| Compound | Symmetry | System | measured | Functional | Remark | Result |
|---|---|---|---|---|---|---|
| TiWRuCu | P4mm | - | - | PET-OMAD-S (machine-learned potential) | without LO-TO splitting | top optical phonon 274 cm-1 |
| MoSi<sub>3</sub>C<sub>4</sub> | P3m1 | - | - | DFT (r2SCAN) | - | density of states within about 0.2 eV of the Fermi level 0.159 states/eV per atom |
| HfFeSi | Pnma | on the lattice of HfPdSi | - | DFT (LDA) | - | density of states within about 0.4 eV of the Fermi level 0.896 states/eV per atom |
| TaNb | P4/nmm | in the unit cell of TaMo | - | DFT (PBEsol) | - | resistivity times mean free path, ρλ (in the basal plane) 4.199 10⁻¹⁶ Ω m²; resistivity times mean free path, ρλ (along c) 4.059 10⁻¹⁶ Ω m² |
| BN | F-43m | -0.5% biaxial strain in the (111) plane | unstrained BN (cubic, F-43m): shear modulus 405 GPa (polycrystal, 298 K, binderless sintered, grain size 2-12 um), Young's modulus 900 GPa | DFT (PBEsol) | - | hole mass (harmonic mean over directions) 0.519 m_e; shear modulus (Hill average) 396.4 GPa; Young's modulus (Hill average) 893.3 GPa; energy relative to the unstrained cell 1.013 meV/atom; mean in-plane stress, positive in tension -5.460 GPa |
| hexagonal La2O2S | P-3m1 | +3% biaxial strain in the (0001) plane | - | DFT (PBEsol) | - | hole mass (harmonic mean over directions) 2.002 m_e; energy relative to the unstrained cell 18.29 meV/atom; mean in-plane stress, positive in tension 4.898 GPa |
| TiMoC | R3m | - | - | r2SCAN+SOC | doubtful: it includes the strain energy of another functional's geometry | energy of formation -0.5 eV/atom |
| boron subphosphide | R-3m | (0001) biaxial strain, ε<sub>∥</sub> = +2.4%, ε<sub>⊥</sub> = 0 | - | DFT (PBEsol) | - | energy relative to the unstrained cell 15.56 meV/atom; mean in-plane stress, positive in tension 12.42 GPa |
| SiTaC<sub>2</sub> | R-3m | - | - | PET-MAD-S 1.6 (machine-learned potential) | - | energy of formation 0.1 eV/atom |
| NiAs-type VP | P63/mmc | - | - | DFT (LDA) | - | density of states within about 0.2 eV of the Fermi level 0.602 states/eV per atom |
| Ti2AlN | P63/mmc | -3% biaxial strain in the (0001) plane | - | AM05 | - | volume 12 Å³/atom |
| hexagonal vanadium diboride | - | - | volume 7.82 Å³/atom (diffraction) | DFT (r2SCAN) | - | volume 8 Å³/atom |